DFT results

With PBE, we obtain for Ca substituting for Na in Cs2NaInF6 (space group Fm-3m) (1 in 4) an a-axis lattice constant of 9.105 Å, an average bond length at the dopant site (6 nearest neighbors) of 2.305 Å and a per-atom volume change ΔV/V_0 of 1.401 %. Calculations on the point defect Sn_Ge (q = 0) (next to 1 Si and 3 Sn) in SnSi₂Ge₃ (space group P3m1) (24-atom supercell, elemental reference states) with r2SCAN yield an E_form of 0.75 eV. With PBE, we obtain for K₃RbPd₆Te₈ (space group C2) an average nearest-neighbor distance around Rb (CN = 15) of 3.960 Å and an average nearest-neighbor distance around K (CN = 15) of 3.929 Å. Calculations on ZrSnS4 (space group P2/m) with PBE+D3(BJ) yield a V/N of 22.1 A^3/atom. With PBEsol, we obtain for YSc₂N₃ (space group Immm) (remark: doubtful: it includes the strain energy of another functional's geometry) an enthalpy of formation of -1.96 eV/atom. With PBE, we obtain for the (010) facet of baddeleyite (zirconia) (13.1 Å thick film) an avg. NN distance r_NN of 2.055 Å, a slab thickness d between the centres of the outermost atoms of 12.09 Å and a closest atom–atom distance of 1.929 Å. Calculations on In₄Al₄AsP₃Bi₄ (space group Imm2) with PBEsol yield a V/N of 28.6 A^3/atom. With PBEsol, we obtain for the BaSiN₂(001) surface (space group Cmce) (3.8 Å thick film) an electron affinity of 1.50 eV. With PBEsol, we obtain for the point defect Ga_Ge (site 1 of 2) in HfZrGe₂O₈ (space group I4̄) (on 1 of 4 sublattice sites) a net spin magnetization integrated over the cell of 0.999 μB and a maximum site-projected spin moment of 0.070 μB. Calculations on the (100) surface of BaZnOS (space group Cmcm) (9.8 Å film) with revTPSS (remark: doubtful: it includes the strain energy of another functional's geometry) yield a surface energy of 0.76 J/m². Calculations on the point defect Sb_Sn in ZrSnS₂Se₂ (space group P3m1) (on 1 of 4 sublattice sites) with LDA (remark: doubtful: it includes the strain energy of another functional's geometry) yield an energy of substitution of 0.96 eV. With LDA, we obtain for a film with its surfaces parallel to the (100) planes of lithium vanadium oxyfluoride (≈9-Å-thick layer with the outermost V substituted by Fe, indices in the ordered crystal's lattice basis) a magnetization M of 0.31 μB/atom. With PBEsol, we obtain for MgCdSSe (space group P3m1) a calculated largest energy gap near the Fermi level of 1.621 eV and a calculated electronic gap between occupied and empty levels of 1.621 eV. With PET-OMat-S (machine-learned potential), we obtain for HfTi₃ (space group Imm2) an enthalpy of formation of 0.04 eV/atom. Calculations on the wurtzite boron nitride(112̄0) surface (5.1 Å thick film) with r2SCAN (remark: doubtful: it includes the strain energy of another functional's geometry) yield a surface energy of 2.30 J/m². Calculations on InB₃P₂Sb₂ (space group R3m) with r2SCAN yield a V/N of 18.2 A^3/atom. Calculations on the point defect Sn_As (site 1 of 4) in Al₈As₇Sb (space group C2) (3.57% Sn doping) with r2SCAN yield an a-axis lattice constant of 12.88 Å, a b lattice parameter of 5.778 Å, a cell parameter along the c axis of 11.49 Å, an average bond length at the dopant site (4 nearest neighbors) of 2.641 Å and a per-atom volume change ΔV/V_0 of 0.889 %. Calculations on the point defect V_Zn (q = 0) in zinc silicon nitride (space group R3m) (28-site supercell) with PBEsol (remark: doubtful: the moment doesn't fit the electron count, so bands are partly filled on this k-mesh) yield a calculated largest energy gap near the Fermi level of 0.829 eV and a calculated electronic gap between occupied and empty levels of 0.000 eV. Calculations on O substituting for F (1-fold site) in a sheet of VF4 (6.25% O) with LDA (remark: doubtful) yield a distance between the outermost atomic planes of 3.090 Å and an avg. dopant–NN distance of 1.583 Å. Calculations on the SnGeS₂(010) surface (space group Cm) (5.9 Å thick film) with HSE06@PBE yield an electron affinity of 3.74 eV. With PBE, we obtain for TaNbCN (space group Cm) a DOS within ~0.4 eV of E_F of 0.515 states/eV per atom and an E_mix (ref. TaNbN₂ and TaNbC₂, both Pmm2) of -31.52 meV/atom. With PBEsol, we obtain for O substituting for F in PbFCl (space group Pmmn) (under -2% of biaxial strain in the (100) plane, 1 in 8) an energy of substitution of 3.35 eV. With LDA, we obtain for PdSn₄ (space group Ccce) a V/N of 23.4 A^3/atom. When it is measured, the volume is 23.55 Å³/atom (diffraction). With PBE+D3(BJ), we obtain for the wurtzite germanium carbide(101̄0) surface (16.9 Å thick hydrogen-passivated film) an ionisation energy of 4.34 eV.